{"compound": "D022 NbAl3", "space_group": "I4/mmm", "system": "+1.5% biaxial strain in the (001) plane", "method": "PBEsol", "remark": "without LO-TO splitting", "highest Γ-point phonon frequency [cm⁻¹]": 338}
{"compound": "hexagonal-diamond germanium", "space_group": "P63/mmc, No. 194", "system": "-3% isotropic strain within the (0001) plane", "method": "Tersoff (force field)", "remark": "without LO-TO splitting", "highest Γ-point phonon frequency [cm⁻¹]": 356, "experiment": "unstrained Ge (4-layer polytype, P63/mmc): highest zone-centre phonon = 299 cm⁻¹ (powder, Raman)"}
{"compound": "Cs2N2SeZn3", "space_group": "P6/mmm, No. 191", "method": "LDA", "remark": "without LO-TO splitting", "highest Γ-point phonon frequency [cm⁻¹]": 868}
{"compound": "Y2O3 (yttrium(III) oxide)", "space_group": "R-3c, No. 167", "system": "+0.75% isotropic strain within the (0001) plane", "method": "PBE", "remark": "without LO-TO splitting", "highest Γ-point phonon frequency [cm⁻¹]": 557, "experiment": "unstrained Y2O3 (Ia-3): highest zone-centre phonon = 592 cm⁻¹ (powder, Raman)"}
{"compound": "La2ScAlO6", "space_group": "P4/mmm", "method": "PET-OMat-S (machine-learned potential)", "remark": "without LO-TO splitting", "highest Γ-point phonon frequency [cm⁻¹]": 725}
{"compound": "ZnSiN2 (zinc silicon nitride)", "space_group": "P3m1, No. 156", "system": "+1.5% isotropic strain within the (0001) plane", "method": "PBE", "remark": "without LO-TO splitting", "highest Γ-point phonon frequency [cm⁻¹]": 969}
{"compound": "Ni3Pd", "space_group": "Fm-3m, No. 225", "system": "2 GPa", "method": "PBE", "remark": "without LO-TO splitting", "highest Γ-point phonon frequency [cm⁻¹]": 231}
{"compound": "PbPtSi", "space_group": "F-43m, No. 216", "method": "PBEsol", "remark": "without LO-TO splitting", "highest Γ-point phonon frequency [cm⁻¹]": 176}
{"compound": "AlGa3In2Sb6", "space_group": "P3m1, No. 156", "method": "PET-MAD-S 1.6 (machine-learned potential)", "remark": "without LO-TO splitting", "highest Γ-point phonon frequency [cm⁻¹]": 316}
{"compound": "Ni2Pt", "space_group": "P-3m1, No. 164", "method": "PBEsol", "remark": "without LO-TO splitting", "highest Γ-point phonon frequency [cm⁻¹]": 278}
{"compound": "Cd3Se2Te", "space_group": "P3m1, No. 156", "system": "+3% isotropic strain within the (0001) plane", "method": "PBEsol", "remark": "without LO-TO splitting", "highest Γ-point phonon frequency [cm⁻¹]": 183}
{"compound": "AlGaO3", "space_group": "R32, No. 155", "method": "LDA", "remark": "without LO-TO splitting", "highest Γ-point phonon frequency [cm⁻¹]": 720}
{"compound": "hexagonal barium titanium oxide", "space_group": "P63/mmc, No. 194", "method": "rigid-ion Morse (force field)", "remark": "without LO-TO splitting", "highest Γ-point phonon frequency [cm⁻¹]": 820, "experiment": "BaTiO3 (P4mm): highest zone-centre phonon = 515 cm⁻¹ (single crystal, Raman)"}
{"compound": "GeSe (germanium monoselenide)", "system": "freestanding sheet, strained +2.25% along both in-plane axes", "method": "LDA", "remark": "without LO-TO splitting", "highest Γ-point phonon frequency [cm⁻¹]": 242}
{"compound": "B2AsN", "space_group": "P-4m2", "method": "GFN1-xTB (tight binding)", "remark": "without LO-TO splitting", "highest Γ-point phonon frequency [cm⁻¹]": 851}
{"compound": "palmierite-type strontium orthovanadate", "method": "PBEsol", "remark": "without LO-TO splitting", "highest Γ-point phonon frequency [cm⁻¹]": 891}
{"compound": "Ca2ZrGeO6", "space_group": "Amm2", "method": "PBEsol", "remark": "without LO-TO splitting", "highest Γ-point phonon frequency [cm⁻¹]": 813}
{"compound": "Ba3SnTa2O9", "space_group": "P-3m1", "method": "MACE-MPA-0 (machine-learned potential)", "remark": "without LO-TO splitting", "highest Γ-point phonon frequency [cm⁻¹]": 754}
{"compound": "AgCaFO", "space_group": "P4/nmm, No. 129", "method": "SevenNet-0 (machine-learned potential)", "remark": "without LO-TO splitting", "highest Γ-point phonon frequency [cm⁻¹]": 429}
{"compound": "LiGaO2 (lithium gallium oxide)", "space_group": "Cmmm, No. 65", "method": "PBEsol", "remark": "without LO-TO splitting", "highest Γ-point phonon frequency [cm⁻¹]": 646}
{"compound": "SiO2 (silicon dioxide)", "space_group": "Imma, No. 74", "method": "Tersoff (force field)", "remark": "without LO-TO splitting", "highest Γ-point phonon frequency [cm⁻¹]": 1240, "experiment": "SiO2 (rutile (stishovite), P42/mnm): highest zone-centre phonon = 967 cm⁻¹ (Raman scattering)"}
{"compound": "beta-hafnium nitride chloride", "method": "MACE-MPA-0+D3(BJ) (machine-learned potential)", "remark": "without LO-TO splitting", "highest Γ-point phonon frequency [cm⁻¹]": 610, "experiment": "highest zone-centre phonon = 633 cm⁻¹ (Raman spectroscopy)"}
{"compound": "antiperovskite Cr3GaN", "space_group": "Pm-3m", "system": "-3.6% biaxial strain in the (001) plane", "method": "PBE", "remark": "without LO-TO splitting", "highest Γ-point phonon frequency [cm⁻¹]": 795}
{"compound": "ordered CdSe0.5Te0.5", "space_group": "P3m1, No. 156", "system": "-0.8% isotropic strain within the (0001) plane", "method": "PET-OMat-S (machine-learned potential)", "remark": "without LO-TO splitting", "highest Γ-point phonon frequency [cm⁻¹]": 165}
{"compound": "wurtzite gallium(III) nitride", "space_group": "P63mc, No. 186", "method": "optB88-vdW", "remark": "without LO-TO splitting", "highest Γ-point phonon frequency [cm⁻¹]": 656, "experiment": "highest zone-centre phonon = 692 cm⁻¹ (300 K, inelastic x-ray scattering)"}
{"compound": "MoSTe", "space_group": "R3m, No. 160", "system": "1 GPa", "method": "PBE+D3(BJ)", "remark": "without LO-TO splitting", "highest Γ-point phonon frequency [cm⁻¹]": 417}
{"compound": "Bi2FeO6Ru", "space_group": "R3, No. 146", "method": "PET-OMat-S (machine-learned potential)", "remark": "without LO-TO splitting", "highest Γ-point phonon frequency [cm⁻¹]": 609}
{"compound": "Tl3AsSe3 (thallium arsenic selenide)", "space_group": "R3m, No. 160", "method": "PBE", "remark": "without LO-TO splitting", "highest Γ-point phonon frequency [cm⁻¹]": 231}
{"compound": "WS3 (tungsten trisulphide)", "space_group": "Pm-3m, No. 221", "system": "+4.5% isotropic strain within the (001) plane", "method": "SevenNet-0 (machine-learned potential)", "remark": "without LO-TO splitting", "highest Γ-point phonon frequency [cm⁻¹]": 269}
{"compound": "CdI2", "system": "sheet", "method": "PET-OMat-S (machine-learned potential)", "remark": "without LO-TO splitting", "highest Γ-point phonon frequency [cm⁻¹]": 137}
{"compound": "Ba2Cl2N2Si", "space_group": "C2/m, No. 12", "method": "SevenNet-0 (machine-learned potential)", "remark": "without LO-TO splitting", "highest Γ-point phonon frequency [cm⁻¹]": 1038}
{"compound": "WS2 (tungsten disulphide)", "system": "freestanding sheet, strained +3% along both in-plane axes", "method": "PET-MAD-S 1.6 (machine-learned potential)", "remark": "without LO-TO splitting", "highest Γ-point phonon frequency [cm⁻¹]": 403}